Bi2PdSrO6 (No. 146), substitutional Te impurity at the Bi site (Te(Bi)) (site 2 of 2), on 1 of 8 sublattice sites / r²SCAN (remark: doubtful: the cells may differ in a second way, such as a distortion that only some of them made, so their differences needn't come from the stated change) / energy of substitution: 1.2 eV
ordered Cd0.5Zn0.5S(010) surface (No. 8), t_film = 5.9 Å / PBEsol / ionization potential: 5.9 eV
cation-ordered orthorhombic TiZnN2(010) surface, t_film = 9.7 Å / PBEsol / theoretical band gap Eg: 1.8 eV
CoSc2Si2 (No. 127) / r²SCAN / theoretical band gap Eg: 0.0 eV
Pd3Cu (P63/mmc), (0001) surface, 11.1 Å film / r²SCAN / E_vac − EF: 5.1 eV
ScHfZn2 (Fm-3m), (110) surface, 4.6 Å film / HISS / DOS within ~0.2 eV of EF: 0.586 states/eV per atom
Ca2Nb2O7 (Fd-3m), Si substituting for O (next to 4 Ca), 1 in 28 / PBEsol / energy of substitution: 9.8 eV
CuRb2Cl2Br2 (No. 14) / r²SCAN (remark: doubtful: the moment doesn't fit the electron count, so bands are partly filled on this k-mesh) / theoretical largest energy gap near the Fermi level: 3.076 eV / theoretical E_LUMO − E_HOMO: 0.000 eV; vs experimental value: CuRb2Cl2Br2 (Cmce): optical gap = 1.88 eV (powder, called the band gap by the source)
Cu8Pt3 (No. 12), neutral C interstitial (C(i)), 33-atom simulation cell / PBEsol / DOS within ~0.4 eV of EF: 0.377 states/eV per atom
ScRuGa5 (P4/mmm), neutral Sc vacancy, 28-atom cell / r²SCAN / mean outward relaxation of the nearest neighbours around the defect: -0.064 Å / maximum host-atom displacement: 0.102 Å
RbInBiH (R3m), neutral H vacancy, 32-atom cell / HISS / theoretical largest energy gap near the Fermi level: 0.259 eV / theoretical E_LUMO − E_HOMO: 0.259 eV / net spin magnetic moment per cell: 1 μ_B / maximum spin magnetic moment on a single atom: 0.170 μ_B
HfTi2CN2 (No. 164), substitutional Zr impurity at the Hf site (Zr(Hf)), dopant: Zr, 12.5% / PBEsol / DOS within ~0.4 eV of EF: 0.329 states/eV per atom
V2Nb3HfN6 (No. 156), neutral missing vanadium atom (Va(V)) (site 1 of 2), 48-atom simulation cell / r²SCAN / DOS within ~0.4 eV of EF: 0.358 states/eV per atom
PbCaBa (No. 129) / rev-vdW-DF2 (remark: without LO-TO splitting) / highest phonon wavenumber at q = 0 (without LO–TO splitting): 178 cm^-1
ordered Sc0.5Al0.5N(100) surface (No. 129), t_film = 12.3 Å / HSEsol / theoretical band gap Eg: 1.8 eV
Ir2K3O6 (No. 148) / r²SCAN50+SOC (remark: doubtful: the cells may be in different spin or electronic states, so their differences needn't come from the stated change) / theoretical largest energy gap near the Fermi level: 1.860 eV / theoretical E_LUMO − E_HOMO: 1.860 eV
GaB3P4 (Amm2) / PET-MAD-S 1.6 (machine-learned potential) / V/N: 14 Å³ per atom
In3Ag8 (No. 12) / r²SCAN / V/N: 18 Å³ per atom
In3Hf5 (No. 123) / r²SCAN+D3(BJ) / DOS within ~0.2 eV of EF: 0.775 states/eV per atom
SnAg2BeS4(100) surface (No. 121), t_film = 10.5 Å / r²SCAN / ionization potential: 5.5 eV
Sn3S4Se2, neutral S-on-Se antisite in a sheet, 36-atom cell / optB86b-vdW (remark: doubtful) / ionization potential: 6.5 eV
PrBi2O4Br (P4/mmm), neutral Br-on-Bi antisite, 32-atom cell, from the pure elements / PBEsol / E_form: 1.8 eV
InGa3TeSe3 (Cm) / HSE06+D3 / theoretical lowest direct band-gap energy E_dir: 1.370 eV
laurionite-type BaHOCl(010) surface, t_film = 11.9 Å / PBEsol / ionization potential: 5.6 eV